Calculated properties

Task: estimate the GGA-PBEsol result for O incorporated on the N sublattice (3-fold site) in orthorhombic strontium nitride (SrN6) (#70) (substitution level 1/36) (remark: doubtful).
Answer: calculated widest gap near the Fermi level 1.291 eV

Task: estimate the SG4 result for Pd substituting for Ge in thortveitite-type Sc2Ge2O7 (C2/m) (1 in 6) (remark: doubtful).
Answer: calculated widest gap near the Fermi level 1.571 eV

Q: What does r2SCANh give for Pb incorporated on the Sn sublattice in tetragonal Ba-In-Ir-Sn compound BaIn2Ir4Sn4 (#121) (substitution level 1/12)?
A: The calculated widest gap near the Fermi level is 0.507 eV and the calculated gap between filled and empty levels is 0.507 eV.

Task: estimate the HSE06 result for the neutral H self-interstitial in orthorhombic rubidium sodium hydride (RbNa2H3) (#71) (supercell size: 30 atoms).
Answer: calculated widest gap near the Fermi level 2.493 eV, calculated gap between filled and empty levels 1.151 eV, net spin moment of the cell 1 μB and largest spin moment on one atom 0.046 μB

Task: estimate the DD-r2SCANH result for the neutral Cl self-interstitial in tetragonal cesium bismuth chloride (Cs2BiCl5) (#107) (supercell size: 32 atoms).
Answer: calculated widest gap near the Fermi level 3.363 eV, calculated gap between filled and empty levels 2.431 eV, net spin moment of the cell 1 μB and largest spin moment on one atom 0.197 μB

Q: What does HSE06 give for rhombohedral ScCuO2?
A: The calculated widest gap near the Fermi level is 3.597 eV and the calculated gap between filled and empty levels is 3.597 eV.
As measured, it has an optical gap of 3.88 eV (3-layer polytype, powder, UV-vis absorption spectra).

Task: estimate the HSE06 result for rhombohedral KB2SbO6 (#148).
Answer: calculated widest gap near the Fermi level 5.536 eV and calculated gap between filled and empty levels 5.536 eV

Q: What does RS-DDH give for neutral antisite S on the Se sublattice in trigonal ordered SnS1.6Se0.4 (#164) (supercell size: 45 atoms)?
A: The calculated widest gap near the Fermi level is 1.624 eV and the calculated gap between filled and empty levels is 1.624 eV.
When undoped SnS1.6Se0.4 (alloy, P-3m1) is measured, the band gap is 1.9 eV (300 K, piezoreflectance).

Task: estimate the PBE0 result for N incorporated on the O sublattice (site 2 of 8) in monoclinic Ta2NbSbO10 (#8) (5% N doping).
Answer: calculated widest gap near the Fermi level 3.120 eV, calculated gap between filled and empty levels 3.120 eV, net spin moment of the cell 1 μB and largest spin moment on one atom 0.573 μB

Q: What does PBEsol0 give for orthorhombic cadmium telluride (CdTe) (#59)?
A: The calculated widest gap near the Fermi level is 2.064 eV and the calculated gap between filled and empty levels is 2.064 eV.
Measurements on CdTe (phase not stated) find a band gap of 1.44 eV (298 K, one of two phases listed, phase not identified).

Task: estimate the LDA result for Cd substituting for Ag in KAg3ZrSe4 (P-43m) (8.33% Cd).
Answer: calculated widest gap near the Fermi level 0.714 eV and calculated gap between filled and empty levels 0.000 eV

Task: estimate the GW (G₀W₀@r2SCAN) result for a neutral vacant Bi site (7-fold site) in monoclinic lithium bismuth niobium oxide (LiBi4Nb3O14) (#15) (supercell size: 44 atoms).
Answer: calculated widest gap near the Fermi level 1.334 eV and calculated gap between filled and empty levels 1.334 eV
Experiment gives undoped LiBi4Nb3O14 (C2/c) a band gap of 3.0 eV.